Calculated properties

At the PET-OMat-S (machine-learned potential) level, Ta2TiVC4 (Pmmm, orthorhombic) (-0.8% (010) biaxial strain) shows a volume of 10.4 Å³/atom.

Experimentally, ZrO2 (P21/c) at ambient pressure has a volume of 11.72 Å³/atom (diffraction). At the rigid-ion Morse (force field) level, monoclinic zirconia (at a pressure of 16 GPa) shows a volume of 11.0 Å³/atom.

At the PET-OMAD-S (machine-learned potential) level, Au2HgSnTe4 (I-42m, tetragonal) (at a pressure of 1 GPa) shows a volume of 32.2 Å³/atom.

According to DFT (PBE), Hf2CN (R-3m, rhombohedral) has a volume of 12.2 Å³/atom.

According to DFT (PBE), K2TlIn (F-43m, cubic) has a volume of 34.5 Å³/atom.

At the PET-OMAD-S (machine-learned potential) level, Zn3Al2Ge3N8 (Cmm2) (+2.25% biaxial strain in the (001) plane) shows a volume of 11.4 Å³/atom.

According to MACE-MPA-0 (machine-learned potential), Fe4Ni (Fmmm, orthorhombic) has a volume of 11.8 Å³/atom.

According to PET-MAD-S 1.6 (machine-learned potential), SrMg (Pm-3m, cubic) (at a pressure of 4 GPa) has a volume of 31.6 Å³/atom.

Experiment gives unstrained GaAs (F-43m) a volume of 22.59 Å³/atom (diffraction). According to bond-order (force field), ZB gallium arsenide ([110] axis strained uniaxially by +0.8%) has a volume of 22.8 Å³/atom.

At the SevenNet-0 (machine-learned potential) level, Y2HfSiO7 (Cm, monoclinic) shows a volume of 14.9 Å³/atom.

According to DFT (PBEsol), Al2Nb (P6/mmm, hexagonal) has a volume of 16.0 Å³/atom.

Experimentally, SnO2 (P42/mnm) has a volume of 11.91 Å³/atom (diffraction). At the DFT (PBE) level, SnO2 (P42/nmc) shows a volume of 11.9 Å³/atom.

As measured, unstrained ZnIn2S4 (Fd-3m) has a volume of 21.21 Å³/atom (diffraction). At the PET-OMAD-S (machine-learned potential) level, zinc indium sulfide (ZnIn2S4) (Fd-3m, cubic) ([111] axis strained uniaxially by -1.6%) shows a volume of 21.0 Å³/atom.

Measurements on TiSe2 (P-3m1) find a volume of 21.60 Å³/atom (diffraction). At the optB88-vdW level, 1T-titanium diselenide (P-3m1, trigonal) shows a volume of 22.4 Å³/atom.

At the DFT (PBEsol) level, Sn6S5Se (Amm2) (at 1 GPa) shows a volume of 23.0 Å³/atom.

According to DFT (PBEsol), K2OsCl3Br3 (Fmm2, orthorhombic) has a volume of 27.4 Å³/atom.

At the r2SCAN meta-GGA level, SnSi2 (P6/mmm, hexagonal) (remark: doubtful: it relaxed to a cell whose proportions differ from the given one's by over 8%) shows a volume of 20.2 Å³/atom.

According to MACE-MPA-0 (machine-learned potential), TaW2 (Fmmm, orthorhombic) ([001] axis strained uniaxially by +2.4%) has a volume of 16.9 Å³/atom.

At the rev-vdW-DF2 level, Ga2BiBr (P-6m2, hexagonal) shows a volume of 31.2 Å³/atom.

As measured, Cu2ZnSnSe4 (I-42m) has a volume of 22.93 Å³/atom (diffraction). At the DFT (PBE) level, kesterite CZTSe (I-4, tetragonal) shows a volume of 24.0 Å³/atom.

At the DFT (PBE) level, scandium tantalate (ScTaO4) (Cmc2_1, orthorhombic) shows a volume of 12.9 Å³/atom.

According to PET-OMAD-S (machine-learned potential), ordered Sc0.5Al0.5N (I4_1/amd, tetragonal) has a volume of 9.9 Å³/atom.

According to MACE-MPA-0 (machine-learned potential), ordered Na0.5Li0.5Cl0.5Br0.5 (R3m, rhombohedral) (at a pressure of 1 GPa) has a volume of 21.3 Å³/atom.

As measured, AuAl2 (Fm-3m) has a volume of 18.00 Å³/atom (diffraction). At the SevenNet-l3i5 (machine-learned potential) level, purple plague (AuAl2) (Fm-3m) shows a volume of 18.6 Å³/atom.